Simulation summary

HfSSe (P2₁/m, #11), freestanding sheet, N = 2 layers
functional: DFT-LDA
calculated energy gap: 0.39 eV

In₅NAs₃Sb (Cm, #8)
functional: r2SCAN meta-GGA
calculated energy gap: 0.00 eV

(112̄0)-oriented CuSiAsS surface (R3m, #160), film 5.6 angstroms in thickness
functional: r2SCAN meta-GGA
calculated energy gap: 0.00 eV

Hf2Co2Zn, (010) film, about 10 Å thick (on the ordered crystal's own axes), with Fe for the outermost Co
functional: HSE06 hybrid DFT
calculated energy gap: 0.00 eV

(112̄0)-oriented KLiPdCl₆ surface (P312, #149), film 9.4 angstroms in thickness
functional: HLE16
calculated energy gap: 0.34 eV

InSbO₂ (R3̄m, #166)
functional: HSEsol
calculated energy gap: 0.00 eV

Ga₃SiCPN₂ (Pm, #6)
functional: r2SCAN meta-GGA
calculated energy gap: 0.87 eV

(100)-oriented SrCuSF surface (P4/nmm, #129), film 13.6 angstroms in thickness
functional: r2SCAN+D4
calculated energy gap: 1.99 eV
expt.: bulk SrCuSF (P4/nmm): band gap 3.1 eV

(110)-oriented Zr₃NbCu₂ surface (P4/mmm, #123), film 9.3 angstroms in thickness
functional: DFT (PBEsol)
calculated energy gap: 0.00 eV

(010)-oriented CsHgFCl₂ surface (P2₁/m, #11), film 11.2 angstroms in thickness
functional: DFT (PBEsol)
calculated energy gap: 2.67 eV

MoPAs (C2/m, #12)
functional: HSE12
calculated energy gap: 0.00 eV

Ca2PtCuAl4 (Pm)
functional: HSE06 hybrid DFT
calculated energy gap: 0.00 eV

SrThBr₆ (Pmma, #51)
functional: r2SCAN+rVV10
calculated energy gap: 2.87 eV

SrAs₂F₈ (C2/m, #12)
functional: vdW-DF-cx
calculated energy gap: 5.14 eV

Nb6Mo6Pb2SiGe (R3)
functional: HSE12
calculated energy gap: 0.00 eV

WMoGe₄ (P4/mmm, #123)
functional: HSEsol
calculated energy gap: 0.00 eV

Mn₂IrRh₂PtAl₂ (P4̄m2, #115)
functional: DFT-LDA
calculated energy gap: 0.00 eV

Ca4Ir2Rh2AlGa (C2)
functional: HSE12s
calculated energy gap: 0.00 eV

(100)-oriented SrLa₅Ag₆ surface (Cmmm, #65), film 8.0 angstroms in thickness
functional: WC
calculated energy gap: 0.00 eV

Ge₂C (I4̄m2, #119)
functional: HSE06 hybrid DFT
remark: doubtful
calculated energy gap: 0.48 eV

(001)-oriented HfCoGe surface (Pnma, #62), film 10.7 angstroms in thickness
functional: r2SCAN meta-GGA
calculated energy gap: 0.00 eV

La₃Te₂S (P3̄m1, #164)
functional: TASK
calculated energy gap: 0.00 eV

(112̄0)-oriented C40 titanium disilicide surface, film 3.9 angstroms in thickness
functional: HSE06 hybrid DFT
calculated energy gap: 0.00 eV
expt.: bulk TiSi2 (face-centred orthorhombic, Fddd): band gap 0 eV (a metal, no gap)

Li₂O (dilithium oxide) (P4₂/mnm, #136)
functional: mTASK
calculated energy gap: 6.51 eV
expt.: Li2O (Fm-3m): band gap 8.0 eV (single crystal)

Z phase (NbCrN), (110) surface, film 4.2 angstroms in thickness
functional: PBEsol+DMFT
calculated energy gap: 0.00 eV

BaRhTeO₆ (P312, #149)
functional: HSE06 hybrid DFT
calculated energy gap: 0.00 eV

CuAl3 (R-3m), (11-20) surface, 7.0 Å film
functional: DFT-LDA
calculated energy gap: 0.00 eV

V4AuC2S (P-6m2), (11-20) surface, 4.5 Å film
functional: HSE06 hybrid DFT
calculated energy gap: 0.00 eV

RbCaCl₃ (rubidium calcium trichloride) (P4/mbm, #127), (101) surface, film 6.5 angstroms in thickness
functional: HSE12
calculated energy gap: 5.97 eV

(010)-oriented Ba₂HgAsSb surface (P2₁/m, #11), film 14.1 angstroms in thickness
functional: DFT (PBEsol)
calculated energy gap: 0.68 eV

(001)-oriented WMo₂Si₆ surface (Fmmm, #69), film 20.3 angstroms in thickness
functional: HSE12+SOC
calculated energy gap: 0.00 eV

V₂W (C2/m, #12)
functional: HSE06 hybrid DFT
calculated energy gap: 0.00 eV